DFT results

r2SCAN+rVV10 predicts that orthorhombic Pca2₁ Hf0.5Zr0.5O2 ((111) film at +2% biaxial strain, one quasi-random Hf16Zr16O64 cell) (remark: not checked against measurements) has an a-axis lattice parameter of 5.299 angstrom, a b lattice parameter of 5.082 angstrom and a c lattice parameter of 5.096 angstrom.

DFT (LDA) gives anatase-phase TiO2 in which 4 Ga and 4 Sb replace Ti atoms in a cell of 8 formula units (lowest arrangement found, stress-free, space group P2/c, the ideal anatase cell's axes a ≤ b) (remark: not checked against measurements) a cell length a of 3.859 angstrom, a b-axis lattice constant of 3.859 angstrom, a unit cell parameter c of 9.593 angstrom, a V_cell/Z of 35.72 Å^3 and a max(abs(α − 90°), abs(β − 90°), abs(γ − 90°)) of 0.1 deg.

DFT (r2SCAN) gives chromium-doped zinc blende AlN, 4.17 at.% on the cation sublattice (stress-free, one quasi-random Al46Cr2N48 cell) (remark: not checked against measurements) an a-axis lattice parameter of 4.378 angstrom.

DFT (r2SCAN) gives BaPd2P4 (No. 139) an a-axis length of 6.844 angstrom and a unit-cell parameter c of 5.963 angstrom. Experimentally, BaPd2P4 (I4/mmm) has a = 6.831, c = 5.936 Å (single crystal, single-crystal X-ray diffraction).

r2SCAN+rVV10 gives yttrium-doped AlN, hexagonal BN-like polymorph with planarity enforced, 16.7% cation-site doping (clamped to the wurtzite phase's (0001) plane at +2% biaxial strain, one quasi-random Al40Y8N48 cell) (remark: not checked against measurements) an a-axis lattice parameter of 3.288 angstrom and a c lattice parameter of 4.537 angstrom.

DFT (PBEsol) predicts that NaCl-type MgO with 1 Be substituted for Mg per 16 formula units ((111) film at +2% biaxial strain, space group Cm, pseudocubic axes a ≤ b ≤ c) (remark: not checked against measurements) has a cell length a of 4.243 angstrom, a b-axis lattice constant of 4.246 angstrom, a unit cell parameter c of 4.246 angstrom, a V_cell/Z of 19.11 Å^3 and a max(abs(α − 90°), abs(β − 90°), abs(γ − 90°)) of 1.2 deg.

DFT (PBEsol) predicts that layered hexagonal (held flat) Al0.67Sc0.33N with compensating vacancies on 4.17% of the cation sites and compensating vacancies on 4.17% of the N sites (stress-free, one quasi-random Al30Sc16N46 cell) has an a-axis lattice parameter of 3.445 angstrom and a c lattice parameter of 4.261 angstrom.

DFT (PBEsol) gives In-substituted polar orthorhombic HfO2 with In on 6.25% of cation sites and 1.56% of the O sites vacant to compensate it ((001) film at 0% biaxial strain, one quasi-random Hf30In2O63 cell) (remark: not checked against measurements) an a-axis lattice parameter of 5.231 angstrom, a b lattice parameter of 5.028 angstrom and a c lattice parameter of 5.061 angstrom.

hybrid DFT (HSE06) gives Sc-doped wurtzite GaN with Sc on 29.2% of cation sites (stress-free, one quasi-random Ga34Sc14N48 cell) an a-axis lattice parameter of 3.288 angstrom and a c lattice parameter of 5.204 angstrom.

DFT (r2SCAN) predicts that layered hexagonal (held flat) Al0.67Sc0.33N with Ga on 33.3% of the cation sites (stress-free, one quasi-random Sc16Al16Ga16N48 cell) has an a-axis lattice parameter of 3.445 angstrom and a c lattice parameter of 4.421 angstrom.

DFT (r2SCAN) predicts that NaZn4Sb3 (No. 194) has an a-axis length of 4.429 angstrom and a unit-cell parameter c of 23.375 angstrom. Experiment gives NaZn4Sb3 (P63/mmc) a = 4.436, c = 23.416 Å (295 K, diffraction).

r2SCAN+rVV10 predicts that polar orthorhombic (Pca21) HfO2 with Y on 6.25% of the cation sites and Nb on 6.25% of the cation sites ((001) film at 0% biaxial strain, one quasi-random Hf28Y2Nb2O64 cell) (remark: not checked against measurements) has an a-axis lattice parameter of 5.240 angstrom, a b lattice parameter of 5.030 angstrom and a c lattice parameter of 5.056 angstrom.

DFT (LDA) gives zinc blende AlN with Ca on 8.33% of the cation sites and O on 8.33% of the anion sites (stress-free, one quasi-random Al44Ca4N44O4 cell) (remark: not checked against measurements) an a-axis lattice parameter of 4.398 angstrom.

r2SCAN+rVV10 gives an anatase TiO2 supercell of 8 formula units with 2 Ti replaced by Ga and 2 H added interstitially (lowest arrangement found, stress-free, space group P21, the ideal anatase cell's axes a ≤ b) (remark: not checked against measurements) a cell length a of 3.745 angstrom, a b-axis lattice constant of 3.745 angstrom, a unit cell parameter c of 9.683 angstrom, a V_cell/Z of 33.94 Å^3 and a max(abs(α − 90°), abs(β − 90°), abs(γ − 90°)) of 0.4 deg.

hybrid DFT (HSE06) predicts that Nd-substituted polar orthorhombic HfO2 with Nd on 6.25% of cation sites and 1.56% of the O sites vacant to compensate it (stress-free, one quasi-random Hf30Nd2O63 cell) (remark: not checked against measurements) has an a-axis lattice parameter of 5.274 angstrom, a b lattice parameter of 5.058 angstrom and a c lattice parameter of 5.101 angstrom.

DFT (r2SCAN) predicts that LaIr3Ge2 (P6/mmm) has an a-axis length of 5.678 angstrom and a unit-cell parameter c of 3.802 angstrom.

DFT (r2SCAN) predicts that Ca4Rh3H12 (No. 229) has an a-axis length of 7.259 angstrom.

r2SCAN+rVV10 gives zinc and silicon co-doped zinc blende Al0.75Sc0.25N, 8.33 at.% Zn and 8.33 at.% Si on the cation sublattice (stress-free, one quasi-random Al28Sc12Si4Zn4N48 cell) (remark: not checked against measurements) an a-axis lattice parameter of 4.489 angstrom.

DFT (PBEsol) gives lutetium-doped Al0.83Sc0.17N, hexagonal BN-like polymorph with planarity enforced, 16.7% cation-site doping (stress-free, one quasi-random Al32Sc8Lu8N48 cell) (remark: not checked against measurements) an a-axis lattice parameter of 3.461 angstrom and a c lattice parameter of 4.354 angstrom.

r2SCAN+rVV10 gives gadolinium-doped GaN, hexagonal BN-like polymorph with planarity enforced, 8.33% cation-site doping (stress-free, one quasi-random Ga44Gd4N48 cell) (remark: not checked against measurements) an a-axis lattice parameter of 3.367 angstrom and a c lattice parameter of 4.731 angstrom.

DFT (LDA) predicts that layered hexagonal (held flat) Al0.67Sc0.33N with La on 2.08% of the cation sites (stress-free, one quasi-random Al31Sc16LaN48 cell) (remark: not checked against measurements) has an a-axis lattice parameter of 3.431 angstrom and a c lattice parameter of 4.257 angstrom.

DFT (PBEsol) predicts that h-BN-like GaN with 18.8% Ti and 6.25% compensating vacancies on the cation sublattice, constrained to be planar (stress-free, one quasi-random Ga36Ti9N48 cell) (remark: not checked against measurements) has an a-axis lattice parameter of 3.343 angstrom and a c lattice parameter of 4.554 angstrom.

DFT (PBEsol) gives B-doped wurtzite AlN with B on 16.7% of cation sites ((0001) film at +1% biaxial strain, one quasi-random Al40B8N48 cell) (remark: not checked against measurements) an a-axis lattice parameter of 3.055 angstrom and a c lattice parameter of 4.818 angstrom.

DFT (PBEsol) gives wurtzite AlN doped with Sc (41.7% of all cation sites), with the dopants restricted to alternating c-planes (stress-free, Al28Sc20N48 cell) an a-axis lattice parameter of 3.293 angstrom and a c lattice parameter of 5.074 angstrom.

hybrid DFT (HSE06) gives Ca,O-codoped wurtzite AlN with 2.08% of the cation sites occupied by Ca and 2.08% of the anion sites by O (stress-free, one quasi-random Al47CaN47O cell) (remark: not checked against measurements) an a-axis lattice parameter of 3.118 angstrom and a c lattice parameter of 4.977 angstrom.

DFT (r2SCAN) predicts that polar orthorhombic (Pca21) ZrO2 with La on 6.25% of the cation sites and Ta on 6.25% of the cation sites (stress-free, one quasi-random Zr28La2Ta2O64 cell) (remark: not checked against measurements) has an a-axis lattice parameter of 5.309 angstrom, a b lattice parameter of 5.108 angstrom and a c lattice parameter of 5.130 angstrom.

r2SCAN+rVV10 predicts that rutile TiO2–SnO2 with (001) superlattice ordering (3 and 1 cation planes in turn, stress-free, space group Imma, the ideal rutile cell's axes a ≤ b) (remark: not checked against measurements) has a cell length a of 4.635 angstrom, a b-axis lattice constant of 4.635 angstrom, a unit cell parameter c of 3.018 angstrom, a V_cell/Z of 32.42 Å^3 and a max(abs(α − 90°), abs(β − 90°), abs(γ − 90°)) of 0.5 deg.

DFT (PBEsol) gives rutile-structured TiO2 with Sc-for-Ti and F-for-O substitutions (1 and 1, respectively, per 8-f.u. supercell) (lowest arrangement found, stress-free, space group Imm2, the ideal rutile cell's axes a ≤ b) (remark: not checked against measurements) a cell length a of 4.620 angstrom, a b-axis lattice constant of 4.620 angstrom, a unit cell parameter c of 2.983 angstrom, a V_cell/Z of 31.83 Å^3 and a max(abs(α − 90°), abs(β − 90°), abs(γ − 90°)) of 1.4 deg.

r2SCAN+rVV10 predicts that rutile TiO2–GeO2 with (110) superlattice ordering (2 and 1 cation planes in turn, stress-free, space group Cmmm, the ideal rutile cell's axes a ≤ b) (remark: not checked against measurements) has a cell length a of 4.534 angstrom, a b-axis lattice constant of 4.534 angstrom, a unit cell parameter c of 2.921 angstrom and a V_cell/Z of 30.02 Å^3.

r2SCAN+rVV10 predicts that Sc-doped wurtzite GaN with Sc on 41.7% of cation sites ((0001) film at -1% biaxial strain, one quasi-random Ga28Sc20N48 cell) (remark: not checked against measurements) has an a-axis lattice parameter of 3.300 angstrom and a c lattice parameter of 5.246 angstrom.

DFT (PBEsol) gives wurtzite Al0.67Sc0.33N with Ga on 25% of the cation sites (stress-free, one quasi-random Al20Sc16Ga12N48 cell) an a-axis lattice parameter of 3.276 angstrom and a c lattice parameter of 5.072 angstrom.

DFT (LDA) gives wurtzite-structure GaN with 6.25% cation-site occupancy by silicon and 2.08% charge-compensating metal-site vacancies (stress-free, one quasi-random Ga44Si3N48 cell) (remark: not checked against measurements) an a-axis lattice parameter of 3.138 angstrom and a c lattice parameter of 5.121 angstrom.